Simulation summary

SnMn$_{3}$N (R$\bar{3}$m)
functional: DFT-r2SCAN
remark: doubtful: it includes the strain energy of another functional's geometry
formation energy per atom: -0.32 eV/atom

PbIr$_{3}$ (Pm$\bar{3}$m)
functional: rev-vdW-DF2
calculated bandgap energy: 0.00 eV

SnNiRhMn (F$\bar{4}$3m), under an applied pressure of 10 GPa
functional: DFT-PBEsol
net magnetic moment μ: 1.03 μB per atom
measured: SnNiRhMn (L2_1 Heusler, Fm-3m) at ambient pressure: saturation moment per atom 1.01 μB

WMoSTe3 (Pmc21)
functional: HSE06@PBE
remark: doubtful: the step to a band edge, which was taken from another method's bands, may not hold here
calculated bandgap energy: 1.01 eV

cubic SnSrO$_{3}$
functional: DFT-r2SCAN
structural energy difference relative to the I4/mcm form: 26.74 meV/atom

wolframite-type TaGaO$_{4}$
functional: DFT-PBEsol
volumetric mass density: 8.183 g/cm^3
mean NN distance: 1.933 angstrom
unit cell dimension a: 4.600 angstrom
b: 5.582 angstrom
cell length c: 4.973 angstrom
β angle of the conventional unit cell: 90.49 deg
measured: a = 4.592, b = 5.569, c = 4.965 Å (powder, Rietveld refinement, on the paper's own axes)

VZr$_{2}$N$_{3}$ (C2/m), +1% isotropic strain within the (001) plane
functional: DFT-PBEsol
mean density of states in a window of roughly ±0.4 eV centred on E$_{F}$: 0.458 states/eV per atom
maximum local spin moment: 1.429 Bohr magnetons
energy difference ΔE with respect to the unstrained lattice: 3.692 meV/atom
direction-averaged in-plane stress σ$_{ip}$ (positive for tension): 5.576 GPa

W4AlS8 (F-43m)
functional: WC
remark: doubtful: it includes the strain energy of another functional's geometry
formation energy per atom: -0.84 eV/atom

Ge$_{3}$Si$_{3}$N$_{8}$ (R$\bar{3}$m)
functional: DFT-PBEsol
cell volume per atom: 9.1 A^3/atom

Al$_{3}$InP$_{2}$As$_{2}$ (R3m), under an applied pressure of 4 GPa
functional: PBE+D3
m$_{h}$* (harmonic average over directions): 0.295 m_0

MgCdW2O8 (P2), +3.6% uniaxial strain along [001], other dimensions held
functional: PET-MAD-S 1.6+D3(BJ) (machine-learned potential)
energy difference ΔE with respect to the unstrained lattice: 11.74 meV/atom
axial stress under uniaxial loading (tensile positive): 8.689 GPa

BiInCu$_{3}$Pd (P$\bar{6}$m2)
functional: DFT-r2SCAN
volumetric mass density: 10.06 g/cm^3
mean NN distance: 2.602 angstrom
unit cell dimension a: 4.581 angstrom
cell length c: 5.639 angstrom
mean distance between the palladium site and the 11 closest atoms: 2.832 angstrom